Calculated properties

At the r²SCAN+D3(BJ) level, a sheet of CaHBr (P4/nmm) (3 layers) shows an ionization energy of 7.15 eV. According to GGA-PBE, wurtzite LiBr(10-10) (3.6-Å-thick slab) has an ionization energy of 7.25 eV. At the SCAN level, Ga5As3Sb2(010) (No. 8) (6.3-Å-thick slab) shows an ionization energy of 5.00 eV. At the GGA-PBE level, the (110) surface of MgTe (F-43m) (20.7 Å film) shows an ionization energy of 5.82 eV. At the r²SCAN+D3(BJ) level, a (100) slab of NaAlSi (with a thickness of about 8 Å) shows an ionization energy of 3.42 eV. According to r²SCAN, NaHFCl(11-20) (No. 160) (10.2-Å-thick slab) has an ionization energy of 7.22 eV. According to LDA, a two-dimensional crystal of rhombohedral CrBr3 (2 ML) has an ionization energy of 5.91 eV. Experimentally, AlN (P63mc) has an ionisation energy of 9.5 eV (air-exposed epitaxial film, unchanged after sputter and anneal, synchrotron ARUPS). According to rVV10, AlN(001) (No. 225) (8.1-Å-thick slab) has an ionization energy of 4.95 eV. At the PBE+D4 level, BaS2(010) (No. 15) (9.6-Å-thick slab) shows an ionization energy of 4.41 eV. At the GGA-PBEsol level, AlBNSb(11-20) (No. 160) (6.8-Å-thick slab) shows an ionization energy of 4.38 eV. According to GGA-PBEsol, Al3PAs2(100) (No. 119) (9.9-Å-thick slab) has an ionization energy of 5.43 eV. According to LAK, NaNCO(11-20) (No. 160) (5.2-Å-thick slab) has an ionization energy of 6.22 eV. At the r²SCAN level, the (110) surface of cubic BAs (F-43m) (15.2 Å film) shows an ionization energy of 5.28 eV. In experiments on CdS (phase not stated), the ionisation energy is 6.7 eV (single crystal, (110) face, 1x1 surface). At the WC level, zinc-blende CdS(110) (No. 216) (18.6-Å-thick slab) shows an ionization energy of 6.03 eV. At the GGA-PBEsol level, the (001) surface of Ir2SbAsS2 (P21) (11.8 Å film) shows an ionization energy of 4.99 eV. At the GGA-PBEsol level, a two-dimensional crystal of Bi3SbTe3Se3 shows an ionization energy of 5.33 eV. According to GGA-PBE, rutile HfO2(100) (No. 136) (12.1-Å-thick slab) has an ionization energy of 7.70 eV. At the HSE06@PBE level, Hg3O2Cl2(001) (No. 14) (9.6-Å-thick slab) (remark: doubtful: the cells may differ in a second way, such as a distortion that only some of them made, so their differences needn't come from the stated change) shows an ionization energy of 8.24 eV. According to HSE06@PBE, the (0001) surface of α-quartz GeO2 (P3221) (19.0 Å film) has an ionization energy of 9.76 eV. At the GGA-PBEsol level, a sheet of InS (P63/mmc) (2 layers) shows an ionization energy of 6.13 eV. According to optB88-vdW, the (110) surface of rock-salt LiCl (Fm-3m) (10.7 Å film) has an ionization energy of 6.69 eV. According to GGA-PBE, In2AlAsSb2(11-20) (No. 156) (6.7-Å-thick slab) has an ionization energy of 4.81 eV. In experiments on WS2 (R3m), the ionisation energy is 5.74 eV (film, 1 layer). At the LDA level, a two-dimensional crystal of WS2 (No. 194) (2 ML) shows an ionization energy of 5.50 eV. At the HSE06@PBE level, KYS2(11-20) (No. 166) (6.1-Å-thick slab) shows an ionization energy of 4.96 eV.